Crystal, Symmetry, System, Theory, Volume [Å³ per atom], experimental value
MgO, Fm-3m, +0.75% uniaxial strain along [111], rigid-ion Morse (force field), 9.6, "unstrained MgO (Fm-3m): volume = 9.35 Å³/atom (300 K, diffraction)"